Simulation summary

As measured, CsNbO3 (P21/c) has a volume of 18.67 Å³/atom (diffraction). Within mBEEF, cesium niobate in #160 is found to have a mean atomic volume of 16.5 Å3/atom.
Ni3Pd3AgBi in #38 (spins alternating (001) planes) was studied in GGA-PBEsol, where its mean atomic volume equals 14.4 Å3/atom.
As measured, CsH (Fm-3m) has a volume of 32.40 Å³/atom (diffraction). Within GGA-PBEsol, cesium hydride in #221 is found to have a mean atomic volume of 26.0 Å3/atom.
ordered AlP0.5As0.5 in #115 was studied in r²SCAN, where its mean atomic volume equals 21.6 Å3/atom.